Calculations on lithium hexafluoroarsenate(V) (#148) (uniaxially strained by -3% along [112̄0], zero transverse strain) with PBEsol (remark: without LO-TO splitting) yield a highest optical phonon frequency at Γ of 669 cm^-1. Experimentally, unstrained LiAsF6 (R-3) has a highest zone-centre phonon of 712 cm⁻¹ (powder, infrared absorption). With CHGNet 0.3.0 (machine-learned potential), we obtain for tetragonal NaTaO3 (P4/mbm) a volume per atom of 12 Å³/atom. Experiment gives NaTaO3 (Pnma) a volume of 11.74 Å³/atom (diffraction). Calculations on Li₂TiMoO₆ (#146) (at the lattice parameters of Li₂ZrMoO₆) with PBEsol yield an average nearest-neighbor distance ⟨dNN⟩ of 1.898 Å and an average distance from the Ti site to its 6 nearest neighbors of 2.010 Å. With HSE06, we obtain for InAlPSb (Pmm2) a theoretical minimum vertical band gap of 0.822 eV. With SevenNet-l3i5 (machine-learned potential), we obtain for GeSc₂Se₂Te₂ (#119) (remark: without LO-TO splitting) a highest optical phonon frequency at Γ of 229 cm^-1. With r2SCAN+D3(BJ), we obtain for a sheet of In2TeSe (remark: doubtful) an IP of 5.9 eV. Calculations on Li₆S₂HI (#5) (-3% equibiaxial strain in (001)) with PBEsol+D3 yield a volume per atom of 17 Å³/atom. Calculations on Zr₂As₂S (#194) with HSE03 yield a theoretical E_gap of 0.0 eV. With r2SCAN, we obtain for austenite (elemental iron) (remark: not the ground state) a D(E) averaged from about 0.2 eV below to about 0.2 eV above EF of 0.812 states/eV per atom, a mean carrier speed at the Fermi energy of 4.357 10⁵ m/s, a spin polarisation near the Fermi level of -68.31 % and a largest local spin magnetic moment μ_spin of 2.865 Bohr magnetons. Measurements on Fe (Fm-3m) find an ordered moment of 0.7 μB (γ (fcc), for Fe, approximate, metastable γ-Fe at low temperature). Calculations on BC₂N (#17) (+2% uniaxial strain parallel to [001]) with PBEsol yield a lattice parameter a of 3.572 Å, a length of lattice vector b of 3.624 Å, a unit-cell edge length c of 3.659 Å, a density of 3.425 g/cc, an average nearest-neighbor distance ⟨dNN⟩ of 1.555 Å and a minimum first-shell distance around B of 1.578 Å. Calculations on MgHg₂SeTe₂ (#156) (at the lattice parameters of MgCd₂SeTe₂) with r2SCAN yield a stiffness matrix element C44 of 11.92 GPa, a Poisson's ratio (Voigt–Reuss–Hill average) of 0.365, a speed of sound (longitudinal, polycrystalline) of 3.078 km/s, an isotropic aggregate VS of 1.419 km/s and a Debye temperature ΘD from the average sound velocity of 149.3 K. Calculations on cubic aluminum trifluoride (Pm-3m starting model) with r2SCAN yield a volume per atom of 12 Å³/atom. Measurements on AlF3 (R-3c) find a volume of 10.92 Å³/atom (diffraction). Calculations on LaHgAl₃ (#107) with AM05 yield a volume per atom of 21 Å³/atom. With LDA, we obtain for ordered GeS₀.₂₅Se₀.₇₅ (#6) (-0.8% equibiaxial strain in (001)) (remark: doubtful) a hole effective mass (harmonic mean over directions) of 0.519 m_0. With TPSS, we obtain for ordered Zr₀.₂₅Ti₀.₇₅O₂ (#10) a theoretical minimum vertical band gap of 2.192 eV. With PBEsol, we obtain for ordered Mg₀.₅Zn₀.₅O (#166) (+0.5% uniaxial strain parallel to [112̄0]) (remark: without LO-TO splitting) a highest optical phonon frequency at Γ of 612 cm^-1. Calculations on Al₂Cu (#164) (+1.5% uniaxial strain parallel to [11̄00]) with PBEsol yield an average transverse strain of -0.375 %. Calculations on Pb₂OF₅ (#12) (at the lattice parameters of Sn₂OF₅) with PBEsol (remark: doubtful) yield a hole effective mass (harmonic mean over directions) of 1.931 m_0. Calculations on W₃ReSe₈ (#187) with PBE yield a largest local spin magnetic moment μ_spin of 0.002 Bohr magnetons. With PBEsol, we obtain for a two-dimensional structure of HfVS₄ (uniaxial strain of -1.6% in the sheet plane, transverse to the shortest primitive vector) an in-plane lateral strain of 0.224 %. Calculations on CsRbPtI₆ (#216) with PBE yield a GH of 4.52 GPa, a modulus of elasticity (Hill average) of 11.56 GPa, a stiffness matrix element C11 of 13.06 GPa, a stiffness matrix element C12 of 6.53 GPa and a stiffness matrix element C44 of 5.62 GPa. With MACE-MPA-0 (machine-learned potential), we obtain for MnHgS₂ (#156) (remark: not the ground state) a lowest Γ-point phonon frequency excluding acoustic modes (imaginary reported as negative) of 43.79 cm^-1. With revPBE, we obtain for YCo₃B₂ (#191) (+2% equibiaxial strain in (0001)) a theoretical E_gap of 0.0 eV. As measured, unstrained YCo3B2 (P6/mmm) has a band gap of 0 eV (a metal, no gap). Calculations on Fe₃CoTe₄ (#115) (biaxially strained by +3% in the (001) plane, cell otherwise fixed) with rev-vdW-DF2 yield a theoretical E_gap of 0.0 eV.